Task: estimate the HSEsol result for 1T-iron(II) iodide.
Answer: calculated E_gap 2.84 eV

In experiments on InSb (F-43m), the shear modulus is 22.1 GPa (isotropic average of measured elastic constants), the Young's modulus is 61.9 GPa (zincblende, isotropic polycrystal average), the Poisson's ratio is 0.27 (sphalerite), the C11 is 67.2 GPa (zincblende, 298 K) and the C12 is 37.9 GPa.
Q: What does optB86b-vdW give for indium antimonide-I?
A: The isotropic shear modulus is 19.4 GPa, the tensile modulus (isotropic) is 50.0 GPa, the effective isotropic Poisson ratio is 0.291, the elastic constant C11 is 56.8 GPa, the elastic constant C12 is 31.4 GPa and the elastic constant C13 is 31.4 GPa.

Experimentally, CuCl2 (C2/m) has a volume of 21.92 Å³/atom (diffraction).
Task: estimate the HSE result for tolbachite (copper(II) chloride).
Answer: cell volume per atom 26.7 Å^3/atom

In experiments on GdC2 (I4/mmm), the formation enthalpy is -25 kcal/mol (298 K).
Q: What does r²SCAN give for GdC2 (space group I4/mmm)?
A: The E_form is -0.31 eV atom⁻¹.

As measured, Na2Ti3O7 (P21/m) has a formation enthalpy of -3482 kJ/mol (298 K, Kubaschewski's thermochemical tables).
Q: What does revPBE give for Na2Ti3O7 (space group P21/m)?
A: The E_form is -2.63 eV atom⁻¹.

In experiments on GeV3 (Pm-3n), the bulk modulus is 170 GPa (300 K).
Q: What does BEEF-vdW give for A15 GeV3?
A: The bulk modulus K is 184 GPa.

Measurements on RbH2PO4 (I-42d) find a formation enthalpy of -2.0336 eV/atom (298 K).
Q: What does rVV10 give for RbH2PO4 (space group I-42d)?
A: The E_form is -1.87 eV atom⁻¹.

As measured, ZrS2 (P-3m1) has a highest zone-centre phonon of 335 cm⁻¹ (Raman at room temperature).
Q: What does LAK give for 1T-zirconium disulfide (remark: without LO-TO splitting)?
A: The highest optical phonon frequency at Γ is 322 cm^-1.

Experiment gives Sr2(VO)3(SeO3)5 (Pnma) a volume of 14.57 Å³/atom (293 K, diffraction).
Q: What does revPBE give for Sr2(VO)3(SeO3)5 (space group Pnma) (remark: it relaxed far from the starting structure)?
A: The cell volume per atom is 16.4 Å^3/atom.

Q: What does vdW-DF2 give for eta-Ni2OTi4?
A: The elastic constant C33 is 236 GPa, the elastic constant C44 is 60.8 GPa and the elastic constant C66 is 60.8 GPa.

When TiN (Fm-3m) is measured, the volume is 9.49 Å³/atom (diffraction).
Q: What does r²SCAN give for rock-salt titanium nitride?
A: The cell volume per atom is 9.5 Å^3/atom.

Measurements on CsSnCl3 (Pm-3m) find a band gap of 2.83 eV (cubic perovskite, powder, 300 K, UV-visible diffuse reflectance).
Q: What does HSE06 with spin-orbit coupling give for cubic cesium tin chloride (space group Pm-3m) (on the r2SCAN+rVV10 structure)?
A: The calculated Eg^dir is 0.78 eV.

Q: What does HSE06, corrected for spin-orbit coupling give for ClNbO8Pb2Se2 (space group P2_1)?
A: The E_form is -1.40 eV atom⁻¹.

Experiment gives NaBr (Fm-3m) a zone-centre TO phonon of 134 cm⁻¹ (infrared reflectivity oscillator fit).
Task: estimate the r²SCAN+D4 result for rock-salt NaBr (space group Fm-3m).
Answer: zone-centre transverse optical phonon frequency 143 cm^-1

In the lab, Br9Rb3Sb2 (P-3m1) shows an optical gap of 2.48 eV (at an unstated temperature).
Q: What does B3LYP give for Br9Rb3Sb2 (space group P-3m1)?
A: The calculated E_gap is 3.11 eV.

As measured, PbCu2O2 (C2/c) has a = 8.223, b = 8.289, c = 6.015 Å (diffraction, on the paper's own axes).
Q: What does r²SCANh give for the lead copper oxide PbCu2O2 (space group C2/c)?
A: The lattice constant a is 8.156 angstrom, the b is 8.371 angstrom, the length of lattice vector c is 5.979 angstrom and the crystallographic angle β is 132.43 °.